Simulation summary

Formula & Symmetry & System & Method & Remark & E_form [eV/atom] & measured \\
\hline
orthorhombic CaYCo2Ga & Imm2, No. 44 & - & r²SCAN & - & -0.12 & - \\
FeBiO4 & I41/a & - & LDA & doubtful: it includes the strain energy of another functional's geometry & -1.19 & - \\
orthorhombic Sr2ZrPbO6 & Pmma, No. 51 & - & HSE06 & - & -2.55 & - \\
orthorhombic Y4AsP2Sb & Imma, No. 74 & Imma-ordered, unlike-pair fraction 46% & PBEsol & - & -1.50 & - \\
rhombohedral Cu3VS3Te & R3m, No. 160 & - & SevenNet-l3i5 (machine-learned potential) & - & -0.52 & - \\
tetragonal Nb5Pt2 & I4/mmm, No. 139 & - & MACE-MPA-0 (machine-learned potential) & - & -0.33 & - \\
BiTe & P63/mmc & - & PBEsol & - & 0.13 & BiTe (P-3m1): formation enthalpy -34 kJ/mol (298 K, EMF of concentration cells) \\
SeS2 & P-3m1 & - & PET-OMat-S (machine-learned potential) & doubtful: it includes the strain energy of another functional's geometry & 0.32 & - \\
CdCoC4N4Se4 & I-4 & - & LDA & doubtful: it includes the strain energy of another functional's geometry & 0.30 & - \\
rhombohedral Y3Pd2Al7 & R-3m, No. 166 & - & mBEEF & doubtful: it includes the strain energy of another functional's geometry & -0.80 & - \\
Cu3Bi & I4/mmm & - & r²SCAN & - & 0.30 & - \\
orthorhombic BaInCuS3 & Cmcm, No. 63 & - & PET-OMAD-S (machine-learned potential) & - & -1.04 & - \\
monoclinic Ta2Ni2Zn3 & C2/m, No. 12 & - & vdW-DF-cx & doubtful: it includes the strain energy of another functional's geometry & -0.15 & - \\
hexagonal ZrFe6P4 & P-6m2, No. 187 & - & SevenNet-0 (machine-learned potential) & - & -0.74 & - \\
monoclinic Ag2HgSnS2Te2 & C2, No. 5 & - & r²SCAN & - & -0.23 & - \\
Ca2TaZrO6 & R3 & - & r²SCAN & - & -3.31 & - \\
orthorhombic LaCoGe2 & Cmcm, No. 63 & - & PET-OMat-S (machine-learned potential) & - & -0.68 & - \\
monoclinic BaMoW2Se3 & P21/m, No. 11 & - & PBEsol & - & -0.71 & - \\
rhombohedral Cd4BeS5 & R3m, No. 160 & - & PET-MAD-S 1.6 (machine-learned potential) & - & -0.82 & - \\
Ta2SiSeTe & P3m1 & - & r2SCAN+D3(BJ) & - & -0.48 & - \\
rhombohedral Ca4HgSe5 & R-3m, No. 166 & - & MACE-MPA-0 (machine-learned potential) & - & -1.61 & - \\
tetragonal Hf5Ni3 & P4/mmm, No. 123 & - & RPA@r2SCAN & - & -0.31 & - \\
tetragonal Li2CdSiS4 & I-42m, No. 121 & - & PET-MAD-S 1.6 (machine-learned potential) & - & -1.16 & - \\
Ba5BiAsO2 & Cm & - & r²SCAN & - & -1.91 & - \\